Computed values

According to optB88-vdW, lithium arsenide [Fm-3m, No. 225] has an atomic volume of 14 Å³ per atom. When Li3As (P63/mmc) is measured, the volume is 16.27 Å³/atom (diffraction). According to revPBE+D3, AlInO3 [Cm, No. 8] (-1% biaxial strain in the (001) plane) has an atomic volume of 11 Å³ per atom. According to MACE-MPA-0 (machine-learned potential), AlO3Ti [R3c, No. 161] has an atomic volume of 10 Å³ per atom. At the DFT-PBE level, Cd3Ge3STe5 [Pmmm, No. 47] shows an atomic volume of 27 Å³ per atom. According to PET-MAD-S 1.6 (machine-learned potential), GeSb2Se4 [I-4m2, No. 119] (at 1 GPa) has an atomic volume of 26 Å³ per atom. According to DFT (LDA), ZnHgTe2 [R3m] (-1% biaxial strain in the (0001) plane) has an atomic volume of 30 Å³ per atom. At the DFT-r2SCAN level, PbAl2HfO6 [I-42m] shows an atomic volume of 10 Å³ per atom. According to MACE-MPA-0 (machine-learned potential), O6Si2Sn [C222, No. 21] (-1.2% uniaxial strain along [010]) has an atomic volume of 16 Å³ per atom. At the PBE+D3(BJ) level, ReS4W [Pm, No. 6] shows an atomic volume of 18 Å³ per atom. At the PET-MAD-S 1.6 (machine-learned potential) level, HfN2Ti3 [Amm2, No. 38] (+0.5% uniaxial strain along [010]) shows an atomic volume of 13 Å³ per atom. According to SevenNet-l3i5 (machine-learned potential), Cd2GeO6Sn [R3, No. 146] has an atomic volume of 12 Å³ per atom. According to r²SCAN+D3(BJ), copper(I) iodide [P3m1, No. 156] (-2% biaxial strain in the (0001) plane) has an atomic volume of 25 Å³ per atom. In experiments on unstrained CuI (F-43m), the volume is 29.08 Å³/atom (diffraction). According to PW91, body-centered cubic tungsten (+0.75% biaxial strain in the (110) plane) has an atomic volume of 16 Å³ per atom. When unstrained W (Im-3m) is measured, the volume is 15.85 Å³/atom (diffraction). According to DFT-r2SCAN, Ta4NbVN6 [P-6] (at 7.5 GPa) has an atomic volume of 11 Å³ per atom. According to rigid-ion Morse (force field), scandium aluminate perovskite [Pnma, No. 62] (-2.4% biaxial strain in the (001) plane) has an atomic volume of 9 Å³ per atom. Experiment gives unstrained ScAlO3 (Pnma) a volume of 9.30 Å³/atom (283 K, diffraction). At the revPBE level, calcium fluoride [Pmc21, No. 26] shows an atomic volume of 15 Å³ per atom. As measured, CaF2 (Fm-3m) has a volume of 13.59 Å³/atom (diffraction). According to SevenNet-l3i5 (machine-learned potential), MoN3Nb2 [P-6m2, No. 187] has an atomic volume of 11 Å³ per atom. According to PET-MAD-S 1.6 (machine-learned potential), Al2Pd [Fm-3m, No. 225] has an atomic volume of 17 Å³ per atom. At the DFT-PBE level, β-beryllium oxide (-2% biaxial strain in the (001) plane) shows an atomic volume of 7 Å³ per atom. Measurements on unstrained BeO (P42/mnm) find a volume of 6.97 Å³/atom (diffraction). At the DFT-PBE level, AlAsGa3Sb3 [Amm2, No. 38] (+2.4% biaxial strain in the (001) plane) shows an atomic volume of 29 Å³ per atom. According to DFT-PBEsol, β-silicon nitride [P63/m, No. 176] (+1.2% biaxial strain in the (0001) plane) has an atomic volume of 11 Å³ per atom. When unstrained Si3N4 (P63/m) is measured, the volume is 10.40 Å³/atom (295 K, diffraction). At the PET-OMAD-S (machine-learned potential) level, AsGaIn2N2 [P3m1, No. 156] (+2% uniaxial strain along [0001]) shows an atomic volume of 18 Å³ per atom. According to DFT-PBEsol, lithium fluoride [Fm-3m, No. 225] has an atomic volume of 8 Å³ per atom. In experiments on it, the volume is 8.17 Å³/atom (diffraction). At the MACE-MPA-0+D3(BJ) (machine-learned potential) level, MoW3S8 [Imm2] shows an atomic volume of 18 Å³ per atom.